* intermetallic TaMo<sub>6</sub> in R-3m: PET-MAD-S 1.6 (machine-learned potential) (remark: without LO-TO splitting) ω<sub>max</sub>(Γ) 201 cm⁻¹
* intermetallic CoNiAl in I4mm: DFT (PBEsol) (remark: without LO-TO splitting) ω<sub>max</sub>(Γ) 333 cm⁻¹
* Zr<sub>2</sub>RuGe<sub>2</sub> (zirconium ruthenium germanide) in P4/mbm, -1% uniaxial strain along [110]: MACE-MPA-0 (machine-learned potential) (remark: doubtful: it relaxed to a cell whose proportions differ from the given one's by over 8%) V/N 17.4 Å^3/atom
* CsDyO<sub>2</sub> (cesium dysprosium oxide) in R-3m: DFT (r2SCAN) (remark: doubtful: the average over energy may be far from the value at the Fermi level itself, and can even change the other way) DOS within ~0.2 eV of E<sub>F</sub> 1.108 states/eV per atom
* rutile VO<sub>2</sub>: DFT (r2SCAN) V/N 9.7 Å^3/atom; vs expt.: volume 9.77 Å³/atom (diffraction)
* TaMn<sub>2</sub>AlB<sub>4</sub> (tantalum manganese aluminum boride) in Pmmm: OFR2 DOS within ~0.2 eV of E<sub>F</sub> 0.559 states/eV per atom, spin polarization near the Fermi level -33.22 %, largest single-site spin moment (m<sub>max</sub>) 1.903 μB
* WCo5PtAl in Amm2: DFT (PBEsol) computed E<sub>gap</sub> 0.00 eV
* RbPbI<sub>3</sub> (rubidium lead iodide) in R-3c: DD-RSH-CAM computed E<sub>gap</sub> 2.88 eV
* intermetallic ReRh<sub>5</sub>Ni<sub>2</sub> in I4/mmm: PET-OMat-S (machine-learned potential) V/N 13.4 Å^3/atom
* intermetallic Mg<sub>2</sub>Ga in P-62c: DFT (r2SCAN) V/N 19.9 Å^3/atom; vs expt.: volume 20.15 Å³/atom (diffraction)
* BeMg<sub>3</sub>S<sub>4</sub> (beryllium magnesium sulfide) in P-43m: hybrid DFT (HSE06) computed E<sub>gap</sub> 4.65 eV
* intermetallic Mn<sub>3</sub>FePt<sub>2</sub> in P4/mmm, on the lattice of Mn3FeNi2: DFT (r2SCAN) (remark: doubtful: the run may have ended in a false, metastable or unconverged electronic or spin state) DOS within ~0.2 eV of E<sub>F</sub> 0.866 states/eV per atom, spin polarization near the Fermi level 8.74 %, largest single-site spin moment (m<sub>max</sub>) 3.098 μB
* ZrTeSe<sub>4</sub> in C2/m, +3% biaxial strain in the (100) plane: v2-sregTM computed E<sub>gap</sub> 0.65 eV
* rutile SnO2 in P42/mnm: MS2 computed min. direct gap 1.461 eV; vs expt.: band gap 3.6 eV (bulk)
* LaZnAl in P63mc: BLYP (remark: doubtful: it includes the strain energy of another functional's geometry) formation energy per atom -0.51 eV atom⁻¹
* In<sub>4</sub>Ga<sub>2</sub>AlP<sub>7</sub> (indium gallium aluminum phosphide) in R3m, -0.5% uniaxial strain along [1-100]: hybrid DFT (HSE06) computed min. direct gap 1.584 eV
* MgCd2Hg2Te5 in Imm2, +4.5% biaxial strain in the (001) plane, other dimensions held: PET-OMat-S (machine-learned potential) strain energy 30.20 meV atom⁻¹, avg. in-plane stress (+ = tension) 2.663 GPa
* Mn2Fe3Co5 in P4/mmm, at 12 GPa: BLYP total magnetic moment per atom 0.69 μB per atom
* Cu<sub>3</sub>SbTe<sub>4</sub> in C2/m: hybrid DFT (HSE06) DOS within ~0.2 eV of E<sub>F</sub> 0.327 states/eV per atom
* In<sub>2</sub>MnZnF<sub>6</sub> (indium manganese zinc fluoride) in Fm-3m, -1% uniaxial strain along [110]: hybrid DFT (HSE06) total magnetic moment per atom 0.50 μB per atom
* intermetallic V<sub>4</sub>W in R-3m: MACE-MPA-0 (machine-learned potential) V/N 14.0 Å^3/atom
* WMn<sub>2</sub>B<sub>4</sub> (tungsten manganese boride) in Immm, +4.5% biaxial strain in the (010) plane: MACE-MPA-0 (machine-learned potential) strain energy 56.56 meV atom⁻¹, avg. in-plane stress (+ = tension) 22.50 GPa
* CH<sub>6</sub>F<sub>6</sub>N<sub>3</sub>As in R-3m, at 1.5 GPa: r2SCAN+rVV10 V/N 8.7 Å^3/atom
* Nb3Ni4 in I4/mmm, -0.75% biaxial strain in the (110) plane: CHGNet 0.3.0 (machine-learned potential) V/N 14.0 Å^3/atom
* intermetallic Ir<sub>2</sub>HgGa in Fm-3m: DFT-LDA elastic tensor component C<sub>44</sub> 8.35 GPa, Poisson's ratio (Hill) 0.468, aggregate compressional wave velocity V<sub>P</sub> 3.810 km s⁻¹, shear sound speed (polycrystalline) 0.940 km s⁻¹, Debye temperature from elastic wave velocities 129.1 K
* intermetallic ZrRuCoGa in F-43m: DFT (PBEsol) Poisson's ratio (Hill) 0.305, aggregate compressional wave velocity V<sub>P</sub> 5.874 km s⁻¹, shear sound speed (polycrystalline) 3.111 km s⁻¹, Debye temperature from elastic wave velocities 426.8 K
* Co<sub>2</sub>PdGeSi<sub>2</sub> in P4/mmm, at 12 GPa: PBEsol+SOC largest single-site spin moment (m<sub>max</sub>) 0.462 μB, highest atom-resolved orbital moment m<sub>L</sub> in absolute value 0.019 μB
* NbCo<sub>3</sub>Ge<sub>2</sub> (niobium cobalt germanide) in P4/mmm: DFT (r2SCAN) (remark: doubtful) reflectance R at λ = 589 nm 50.95 %, index of refraction at 589 nm 3.600, 589 nm extinction coefficient 2.864, index of refraction at 193 nm 2.169, 193 nm extinction coefficient 3.083
* C<sub>24</sub>H<sub>16</sub>N<sub>2</sub> in P2<sub>1</sub>/c: r2SCAN+rVV10 computed min. direct gap 1.833 eV
* LiAgMoO<sub>4</sub> (lithium silver molybdenum oxide) in I-4: DFT (PBEsol) (remark: doubtful) harmonic average of the effective mass of holes over crystal directions 8.844 m0
* Hf<sub>2</sub>VCr<sub>2</sub>N<sub>5</sub> (hafnium vanadium chromium nitride) in R3m: DFT (PBEsol) (remark: doubtful) formation energy per atom -1.23 eV atom⁻¹
* intermetallic TiRh in P4/mmm: LAK (remark: doubtful: it includes the strain energy of another functional's geometry) formation energy per atom -0.75 eV atom⁻¹; vs expt.: TiRh (phase not stated): formation enthalpy -143 kJ/mol (calorimetry at 1400 K, high-temperature mixing calorimetry)